DFT results

crystal	symmetry	functional	remark	calculated band gap [eV]	lab value
aluminum arsenite	R-3, rhombohedral	HSE	-	5.24	-
La3Al2Ge2	Immm, orthorhombic	r²SCAN	-	0.00	-
La2SnSe5	Pbam, orthorhombic	HSE	-	0.00	La2SnSe5 (phase not stated): optical gap = 1.65 eV
Ra3In2O5F2	I4/mmm, tetragonal	HSE	-	2.85	-
Mg2SnSiAs4	I-4, tetragonal	HSE06 with spin-orbit coupling	-	1.82	-
Cs2KMg2F7	I4/mmm, tetragonal	HSE	-	8.63	-
Dy3Fe2Si3	Cmcm, orthorhombic	r²SCAN	4f levels left out	0.00	-
Al2SiO4F2	Pnma, orthorhombic	HSE	-	8.08	-
Mo2Ni3Ge	R-3m, rhombohedral	r²SCAN	-	0.00	-
CsK(OH)2	P21, monoclinic	HSE	-	5.47	-
Cs2PdBi2	Cmcm, orthorhombic	HSE	-	0.99	-
Cs2VSe3	Cmcm	r²SCAN	-	0.96	-
TiTe4	P4/mcc	r2SCAN+rVV10	-	0.00	-
cubic potassium hexafluorosilicate	Fm-3m, cubic	HSE	-	9.91	optical gap = 9.6 eV (powder, 7.3 K, exciton peak in synchrotron VUV luminescence excitation spectrum)
Rb3AuPb4	Pmmn, orthorhombic	HSE	-	0.67	-
Zn2SnSiAs4	I-4, tetragonal	HSE	-	1.37	-
LiBa2ZnFeN3	Cc, monoclinic	r²SCAN	-	0.72	-
MoBr2Cl2	P2/c, monoclinic	r2SCAN+D4	-	0.09	-
CuMnGaS3	Cm, monoclinic	HSE	-	2.05	-
Y4Si3	I-43d, cubic	r²SCAN	-	0.00	-
beta-zirconium nitride chloride	-	HSE	-	2.73	band gap = 2.5 eV
KAlO2	Fd-3m	HSE	-	4.56	-
Ba2MnTeO6	Fm-3m	HSE	-	2.13	-
Fe11O12	P-1, triclinic	HSE	-	1.67	-